Computed values

Calculations on hexagonal Ti2MoAlC2 (P63mc) with r2SCAN yield a V/N of 12.4 A^3/atom.
Calculations on orthorhombic HfNbTi2O8 (Cmm2) with optB88-vdW yield a largest on-site spin moment of 0.299 μ_B.
With PBE0@PBE, we obtain for monoclinic SnSi2O6 (C2) (-1.6% biaxial strain in the (001) plane) a theoretical band gap of 6.00 eV.
With PBE, we obtain for an ultrathin sheet of SnBiScSe4 a mean 2D Young's modulus of 80.75 N/m.
With PBEsol, we obtain for tetragonal CoFe3 (P4/mmm) (+0.75% biaxial strain in the (001) plane) a cell length a of 2.817 Å, a lattice parameter c of 5.575 Å, a calculated density of 8.497 g/cm³, an average distance from each atom to its closest neighbor of 2.430 Å, a min. Co–1NN distance of 2.428 Å and a distance from Co to its farthest first-shell neighbor of 2.428 Å.
When unstrained GeS2 (II, I-42d) is measured, a = 5.48, c = 9.14 Å. When unstrained GeS2 (orthorhombic, Fdd2) is measured, the density is 3.01 g/cm³. Calculations on GeS2 (I-42d) (+3% uniaxial strain along [110]) with PBE yield a cell length a of 5.882 Å, a lattice parameter c of 8.950 Å, a calculated density of 2.934 g/cm³, an average distance from each atom to its closest neighbor of 2.251 Å, a min. Ge–1NN distance of 2.251 Å and a distance from Ge to its farthest first-shell neighbor of 2.252 Å.
With r2SCAN, we obtain for an ultrathin sheet of ordered Hf0.5Zr0.5S2 (+6% biaxial strain in its plane) (remark: doubtful) a harmonic mean of the directional hole effective masses of 1.125 mₑ.
Calculations on orthorhombic HfZr2GeO8 (Amm2) with PET-OMat-S+D3(BJ) (machine-learned potential) yield a V/N of 11.1 A^3/atom.
With RPBE, we obtain for orthorhombic ordered Sn0.5Si0.5O2 (Cmmm) (+2.4% biaxial strain in the (010) plane) a V/N of 11.1 A^3/atom.
With PBEsol, we obtain for monoclinic WNb3 (P2/m) an average of the 8 shortest interatomic distances from the Nb site of 2.802 Å.
Calculations on tetragonal Si2CGe (I-42d) (+2% biaxial strain in the (001) plane) with r2SCAN yield a V/N of 15.3 A^3/atom.
As measured, unstrained ZnS (P63mc) has a volume of 19.81 Å³/atom (diffraction). Calculations on wurtzite ZnS (+3% uniaxial strain along [1-100]) with PET-OMAD-S (machine-learned potential) yield a V/N of 19.5 A^3/atom.
With PBEsol, we obtain for Cd3Zn2S3Se2 (R3m) an E_f of -0.64 eV atom⁻¹.
Experiment gives unstrained InP (sphalerite, F-43m) a band gap of 1.3 eV. Calculations on zinc-blende InP (-1% biaxial strain in the (001) plane) with GW (G₀W₀@PBE) yield a theoretical lowest direct band-gap energy E_dir of 1.053 eV.
Calculations on orthorhombic SnSi2CGe2 (Imm2) (+2.4% biaxial strain in the (010) plane) with PBE yield a distance from C to its farthest first-shell neighbor of 1.899 Å and a relative change in the (010) interplanar spacing of -0.935 %.
With revPBE, we obtain for tetragonal CaCdF4 (P4/mmm) (-0.8% biaxial strain in the (100) plane) a harmonic mean of the directional hole effective masses of 2.005 mₑ.
Calculations on tetragonal AgLi3H8N4 (I-4) with HSE06@PBE yield a theoretical band gap of 3.22 eV.
With revPBE, we obtain for monoclinic ordered TiSi0.75Ge0.25 (P2/m) (-1.2% biaxial strain in the (001) plane) a V/N of 15.2 A^3/atom.
Calculations on Cd3ZnS4 (P3m1) (on the lattice of Cd3ZnSe4) with Stillinger-Weber (force field) (remark: without LO-TO splitting) yield a highest phonon wavenumber at q = 0 (without LO–TO splitting) of 387 1/cm.
With PET-OMat-S (machine-learned potential), we obtain for monoclinic SnZnSeTe (Pm) (-3% biaxial strain in the (001) plane) a strain-induced change in total energy of 9.610 meV per atom and a ⟨σ_∥⟩ (tension positive) of -1.762 GPa.
With MACE-MPA-0 (machine-learned potential), we obtain for alpha-Fe2O3 (R-3c) (+3% biaxial strain in the (0001) plane) a strain-induced change in total energy of 19.22 meV per atom and a ⟨σ_∥⟩ (tension positive) of 9.665 GPa.
With PET-OMat-S (machine-learned potential), we obtain for monoclinic Ga3P2As (Cc) (-2% biaxial strain in the (001) plane) a V/N of 21.1 A^3/atom.
Calculations on tetragonal Pb2TiNbO6 (P4/mmm) with r2SCAN yield a DOS near E_F (about ±0.2 eV) of 0.248 states/eV per atom.
Calculations on breithauptite (NiSb) (P63/mmc) (+2% biaxial strain in the (0001) plane, other dimensions held) with MACE-MPA-0 (machine-learned potential) yield a strain-induced change in total energy of 11.43 meV per atom and a ⟨σ_∥⟩ (tension positive) of 4.884 GPa.